Q: What does HSE06 hybrid DFT give for Sc5Ga3N8 (space group R-3m)?
A: The computed minimum direct band gap is 2.798 eV and the direction-averaged hole mass mh (harmonic mean) is 0.651 m_0.

Q: What does HISS give for In4GaPAs4 (space group Imm2) (-0.8% uniaxial strain along [010])?
A: The computed minimum direct band gap is 1.091 eV, the energy difference ΔE with respect to the unstrained lattice is 0.518 meV atom⁻¹ and the axial stress under uniaxial loading (tensile positive) is -0.805 GPa.

Q: What does M11 give for ordered Ge₀.₅Si₀.₅C (space group P6̄m2)?
A: The computed minimum direct band gap is 6.715 eV.

Task: estimate the SCAN0 result for ordered InP₀.₅As₀.₅ (space group R3m) ((0001) in-plane biaxial strain of +3%).
Answer: computed minimum direct band gap 1.004 eV

Task: estimate the DFT (PBEsol) result for CdBaH₂O₂F₂ (space group Pm).
Answer: computed minimum direct band gap 3.210 eV

Task: estimate the HSE06 hybrid DFT result for CsLaIn2I6 (space group R3).
Answer: computed minimum direct band gap 3.103 eV

Task: estimate the TASK result for hexagonal GaP.
Answer: computed minimum direct band gap 2.265 eV
Measurements on GaP (wurtzite, P63mc) find a band gap of 2.13 eV (nanostructure, 4 K).

Q: What does DD-r²SCANH give for AsSBr (space group P1̄)?
A: The computed minimum direct band gap is 2.304 eV.

Task: estimate the SCAN+rVV10 result for ordered Cd₀.₅Zn₀.₅Se (space group I4̄2d).
Answer: computed minimum direct band gap 1.274 eV
When Cd0.5Zn0.5Se (alloy, F-43m) is measured, the band gap is 2.1 eV (experimental value quoted from Adachi's 2009 compilation).

Task: estimate the HSE06+D3(BJ) result for GaZn₃AlSe₆ (space group R3m).
Answer: computed minimum direct band gap 0.465 eV and direction-averaged hole mass mh (harmonic mean) 0.288 m_0

Task: estimate the r2SCAN meta-GGA result for Al₂InN₃ (space group Cc).
Answer: computed minimum direct band gap 2.529 eV

Q: What does HSE06 hybrid DFT give for TaTlBa₂O₆ (space group Fm3̄m) (under uniaxial strain of -1.6% in the [001] direction)?
A: The computed minimum direct band gap is 4.378 eV, the energy difference ΔE with respect to the unstrained lattice is 2.126 meV atom⁻¹ and the axial stress under uniaxial loading (tensile positive) is -2.919 GPa.

Task: estimate the DD-RSH-CAM result for Cd₂BeO₃ (space group Imm2) ((001) in-plane biaxial strain of -1.6%).
Answer: computed minimum direct band gap 2.911 eV

Task: estimate the DFT (PBEsol) result for hexagonal La₂O₃ (+3% strain along [112̄0], no Poisson relaxation).
Answer: computed minimum direct band gap 3.872 eV
Experiment gives La2O3 (C-form, Ia-3) an optical gap of 5.6 eV (film, onset of strong absorption, UV absorption edge).

Q: What does optB88-vdW give for Cs2HgGeSe4 (space group I-42m)?
A: The computed minimum direct band gap is 1.653 eV.

Task: estimate the r²SCAN0+SOC result for RbCsH₂Br₄ (space group I422).
Answer: computed minimum direct band gap 6.483 eV

Task: estimate the RS-DDH result for CdBaS₂ (space group R3̄m).
Answer: computed minimum direct band gap 4.338 eV

Task: estimate the HSE06 hybrid DFT result for BiCd₂YO₆ (space group R3).
Answer: computed minimum direct band gap 2.702 eV

Q: What does HSE06 hybrid DFT give for Rb2PdH6 (space group Fm-3m)?
A: The computed minimum direct band gap is 4.503 eV.

Task: estimate the HSE06 hybrid DFT result for Ca2PbI6 (space group C2/m).
Answer: computed minimum direct band gap 3.838 eV

Q: What does HSE06+D3(BJ) give for Mo₂SSeTe₂ (space group P3m1)?
A: The computed minimum direct band gap is 0.765 eV.

Q: What does WC give for ZnTe (space group F-43m) (+4.5% shear strain between [001] and [110])?
A: The computed minimum direct band gap is 1.075 eV.
Experiment gives unstrained ZnTe (F-43m) a band gap of 2.26 eV (298 K).

Task: estimate the DD-r²SCANH result for Ga₃InAu₄Hf₄ (space group P4̄3m) (under 2 GPa).
Answer: computed minimum direct band gap 0.843 eV

Q: What does optB88-vdW give for InSiTe3 (space group P-31m)?
A: The computed minimum direct band gap is 0.673 eV.

Q: What does M06-SX give for Zn₃Mg₂SSe₄ (space group R3m)?
A: The computed minimum direct band gap is 2.833 eV.

Q: What does SOGGA11 give for BeSrSbH (space group P3m1) (+3% strain along [0001], no Poisson relaxation)?
A: The computed minimum direct band gap is 2.325 eV.

Task: estimate the WC result for BiTa₂K₃O₉ (space group P3̄m1) (+2.25% biaxial strain in (0001), no Poisson relaxation).
Answer: computed minimum direct band gap 1.403 eV

Q: What does DFT-LDA give for Mg₃BN₃ (space group P4/mmm) (under 15 GPa)?
A: The computed minimum direct band gap is 0.339 eV.

Q: What does HSE06 hybrid DFT give for MgZn5O6 (space group P-3m1) (+0.5% uniaxial strain along [0001])?
A: The computed minimum direct band gap is 3.118 eV.

Task: estimate the HSE06 hybrid DFT result for wurtzite InSb (space group P63mc).
Answer: computed minimum direct band gap 0.341 eV
In experiments on InSb (zincblende, F-43m), the band gap is 0.18 eV (298 K).

Task: estimate the HSE06 hybrid DFT result for Y2ScInN4 (space group P4/mmm) (+3% biaxial strain in the (001) plane).
Answer: computed minimum direct band gap 0.532 eV, energy difference ΔE with respect to the unstrained lattice 24.75 meV atom⁻¹ and mean in-plane stress (negative in compression) 9.398 GPa

Q: What does DD-r²SCANH give for Mg₃Se₂Te (space group Imm2)?
A: The computed minimum direct band gap is 3.850 eV.